Within GLLB-SC, a 2D sheet of BiSbSeTe2 in R3m, #160 (2 layers) is found to have a calculated direct band gap of 0.818 eV.
Sc2Ge2S5 in P-3m1 was studied in DFT-HSE06, where its calculated direct band gap equals 1.376 eV.
Within DFT-HSE06, a (010)-oriented Pb3Se2Te surface in P2_1/m, #11 (4.4 Å film) (remark: doubtful) is found to have a calculated direct band gap of 2.030 eV.
a (100)-oriented Pb6S5Se surface in C2/m, #12 (19.2 Å film) was studied in DFT-HSE06, where its calculated direct band gap equals 0.847 eV.
In experiments on MgZnO2 (alloy, P63mc), the band gap is 4.5 eV (film). a (11-20)-oriented MgZnO2 surface in P-6m2, #187 (3.5 Å film) was studied in DFT-r2SCAN, where its calculated direct band gap equals 3.318 eV.
Within DFT (LDA), a (11-20)-oriented GaAlNAs surface in R3m, #160 (5.3 Å film) is found to have a calculated direct band gap of 0.506 eV.
In the lab, PbWO4 (I41/a) shows an optical gap of 3.8 eV (Urbach fit of room-temperature absorption edge). Within PBE0@PBE, tetragonal PbWO4 is found to have a calculated direct band gap of 5.207 eV.
a (010)-oriented Ga3P2As surface in Imm2, #44 (5.9 Å film) was studied in DFT-PBE, where its calculated direct band gap equals 0.987 eV.
Ga2AlAs2Sb in Cm, #8 was studied in HSE06@PBE, where its calculated direct band gap equals 1.019 eV.
A sheet of In2SeS in P3m1 (4 layers) was studied in PBE+D4, where its calculated direct band gap equals 0.887 eV.
Measurements on bulk Bi2Te3 (R-3m) find a smallest direct gap of 0.18 eV. Within HSE06@PBE, a sheet of rhombohedral Bi2Te3 in R-3m (2 layers) is found to have a calculated direct band gap of 0.980 eV.
The (11-20) surface of CdMgSSe in R3m (4.2 Å film) was studied in HSE06@PBE, where its calculated direct band gap equals 3.495 eV.
Experimentally, bulk GaSb (sphalerite, F-43m) has a band gap of 0.68 eV (298 K). Within PBE0@PBE, a (110)-oriented zinc-blende GaSb surface (4.3 Å film) is found to have a calculated direct band gap of 2.607 eV.
orthorhombic ZnSiN2 in Pna21 was studied in DFT-PBE, where its calculated direct band gap equals 3.848 eV.
a (100)-oriented BaTeS2 surface in P-42_1m, #113 (3.6 Å film) was studied in HSE06@PBE, where its calculated direct band gap equals 1.781 eV.
In experiments on SiO2 (P42/mnm), the optical gap is 8.75 eV (single crystal, 290 K, optical absorption threshold). Within HSE03, α-quartz SiO2 is found to have a calculated direct band gap of 7.427 eV.
Within HSE06@PBE, a (100)-oriented Pb3CdTe4 surface in C2/m, #12 (7.3 Å film) is found to have a calculated direct band gap of 1.108 eV.
a (100)-oriented In2GaP3 surface in I-4m2, #119 (6.1 Å film) was studied in DFT-PBE, where its calculated direct band gap equals 0.867 eV.
Within HSEsol, HfTiO4 in I-4m2, #119 is found to have a calculated direct band gap of 4.006 eV.
a (11-20)-oriented SnSi5 surface in P3m1, #156 (6.0 Å film, hydrogen-capped) was studied in HSEsol, where its calculated direct band gap equals 2.069 eV.
Within PW91, a (110)-oriented LaVN2F2 surface in Imma, #74 (10.7 Å film) is found to have a calculated direct band gap of 1.412 eV.
Within DFT (LDA), TiSiO4 in Cmmm is found to have a calculated direct band gap of 0.886 eV.
Within DFT (LDA), a sheet of Sn2SSe3 in Pc (1 layer) is found to have a calculated direct band gap of 0.868 eV.
Within PBE+D3(BJ), a (010)-oriented BiSb3Se2Te4 surface in Cm, #8 (4.2 Å film) is found to have a calculated direct band gap of 1.226 eV.